First-principles data

| compound | symmetry | method | remark | result | measured |
|---|---|---|---|---|---|
| Fe7Co | P2/m | MACE-MPA-0 (machine-learned potential) | without LO-TO splitting | highest optical phonon frequency at Γ 272 1/cm | - |
| WMoS4 | P-3m1 | r2SCAN | - | theoretical band-gap energy 0.91 eV | WMoS4 (alloy, P63/mmc): band gap = 1.4 eV (photoluminescence at ambient conditions) |